Q: What does HSEsol give for CdZnTe2 [P3m1]?
A: The theoretical lowest direct bandgap is 1.538 eV.

Q: What does PW91 give for a 2D form of Ge2WCrTe6 (under an in-plane biaxial strain of +4.8%)?
A: The DOS within ~0.2 eV of EF is 0.761 states/eV per atom, the spin polarization P close to the Fermi level is 9.26 % and the largest on-site spin moment is 3.072 μ_B.

Q: What does HSE06 give for a 2D form of Zr3TiS8?
A: The theoretical lowest direct bandgap is 1.544 eV.

Q: What does PET-OMat-S (machine-learned potential) give for VTaO4 [Cmc21] (remark: not the ground state; without LO-TO splitting)?
A: The highest phonon wavenumber at q = 0 (without LO–TO splitting) is 959 1/cm.

Q: What does WC give for B2 RhFe [Pm-3m]?
A: The cell volume per atom is 13.1 Å^3/atom.
Experimentally, it has a volume of 13.41 Å³/atom (diffraction).

Q: What does HSE06@PBE give for GeSi5C5Sn [R3, #146]?
A: The theoretical lowest direct bandgap is 3.024 eV.

Task: estimate the PBEsol result for ZrCd3 [Pm-3m, #221].
Answer: DOS within ~0.2 eV of EF 0.788 states/eV per atom, average vF 3.931 10⁵ m/s, G_VRH 36.49 GPa, VRH Young's modulus 96.57 GPa, elastic tensor component C11 114.9 GPa and elastic tensor component C12 79.33 GPa

Task: estimate the GFN1-xTB (tight binding) result for AlB5P6 [Cm, #8].
Answer: G_VRH 93.95 GPa, VRH Young's modulus 228.7 GPa, Poisson's ratio νH in the Hill approximation 0.217, empirically estimated Vickers hardness 14.19 GPa, vL (polycrystal) 9.733 km/s and aggregate shear-wave velocity VS 5.850 km/s

Q: What does PBE give for CoFe [Imma, #74] (starting space group Imma)?
A: The total magnetic moment per atom is 2.20 Bohr magnetons per atom.
In experiments on CoFe (Pm-3m), the saturation moment per atom is 2.4 μB (nearly complete atomic order).

Task: estimate the PBE+U result for KNiBO3 [P212121, #19].
Answer: a 6.869 Å, unit cell dimension b 6.879 Å and c-axis lattice parameter 6.883 Å

Task: estimate the PBE result for a 2D form of GeI2 (germanium(II) iodide).
Answer: electron affinity (EA) 3.86 eV

Q: What does optB88-vdW give for wurtzite cadmium monosulfide?
A: The elastic tensor component C44 is 13.41 GPa, the Poisson's ratio νH in the Hill approximation is 0.376, the vL (polycrystal) is 4.127 km/s, the aggregate shear-wave velocity VS is 1.840 km/s and the elastic Debye temperature θD is 208.6 K.
As measured, it has a C44 of 14.89 GPa (hexagonal (6mm), single crystal), a Poisson's ratio of 0.38 (hexagonal, polycrystal, 293 K), a longitudinal speed of sound of 4.5 km/s (single crystal, 300 K, piezoelectrically active mode), a transverse speed of sound of 1800 m/s (hexagonal, class 6mm, piezoelectrically stiffened shear mode v4D) and a Debye temperature of 215 K (from elastic constants, low-temperature limit, T = 0).

Task: estimate the GFN1-xTB (tight binding) result for Ge3Si13 [Pm, #6].
Answer: directional harmonic mean hole mass ⟨1/mh*⟩⁻¹ 0.294 m_0

Q: What does PET-OMat-S (machine-learned potential) give for Hf2Zr3CN4 [I4mm, #107]?
A: The softest optical mode frequency at q = 0 (negative if unstable) is 98.09 1/cm.

Task: estimate the PET-OMAD-S (machine-learned potential) result for TaMoN [R3m, #160] (remark: without LO-TO splitting).
Answer: highest phonon wavenumber at q = 0 (without LO–TO splitting) 661 1/cm

Task: estimate the WC result for InGaN2 [P3m1, #156] (remark: without LO-TO splitting).
Answer: highest phonon wavenumber at q = 0 (without LO–TO splitting) 644 1/cm

Task: estimate the LAK result for BaSrTi2O6 [P4/mmm].
Answer: theoretical electronic band gap 2.39 eV
In experiments on Ba0.5Sr0.5TiO3 (alloy, Pm-3m), the optical gap is 3.96 eV (film).

Q: What does r²SCAN+D3(BJ) give for simple cubic elemental antimony?
A: The cell volume per atom is 28.7 Å^3/atom.
Measurements on it find a volume of 31.55 Å³/atom (diffraction).

Q: What does r2SCAN give for NiAgIn4 [I422, #97]?
A: The E_f is -0.04 eV per atom.

Task: estimate the PBEsol result for InGa2Al2N5 [R3m, #160] (-2.4% biaxial strain in (11-20), no Poisson relaxation).
Answer: effective mass of electrons 0.21 m_0

Task: estimate the LAK result for Mn2NiSn [Ama2, #40].
Answer: total magnetic moment per atom 1.85 Bohr magnetons per atom
When Mn2NiSn (alloy, Fm-3m) is measured, the saturation moment per atom is 0.7 μB (3 K, SQUID M(H) extrapolated from 7 T to zero field).

Task: estimate the rev-vdW-DF2 result for Sn2Sb2Te5 [R3m, #160] (biaxially strained by +2% in the (0001) plane).
Answer: theoretical electronic band gap 0.00 eV

Task: estimate the PBE result for hexagonal germanium(IV) oxide.
Answer: D_calc 4.023 g/cc, ⟨dNN⟩ 1.767 Å, a 5.093 Å, c-axis lattice parameter 5.768 Å and mean distance between the germanium site and the 4 closest atoms 1.770 Å
As measured, it has a density of 4.28 g/cm³ (hexagonal quartz-like) and a = 4.97, c = 5.65 Å (low-quartz structure, hexagonal).

Task: estimate the r2SCAN result for thenardite (disodium sulfate) [Fddd, #70] (biaxially strained by +1.5% in the (001) plane).
Answer: cell volume per atom 12.6 Å^3/atom
As measured, unstrained Na2SO4 (Fddd) has a volume of 12.67 Å³/atom (diffraction).